HSE06 predicts that orthorhombic O4 Ti3 [Fmmm, orthorhombic] has a calculated band gap E_g of 0.0 eV.

PBEsol predicts that the (10-10) surface of hexagonal As2 La2 Pt1 [P6_3/mmc, hexagonal] (11.3 Å thick film) has a calculated band gap E_g of 0.0 eV.

WC predicts that monoclinic Ag1 O2 Sc1 [C2/m, monoclinic] has a calculated band gap E_g of 2.1 eV. Measurements on Ag1 O2 Sc1 (R-3m) find an optical gap of 3.8 eV (powder, diffuse reflectance).

rSCAN gives SiN2 [Pa-3] a calculated band gap E_g of 5.8 eV.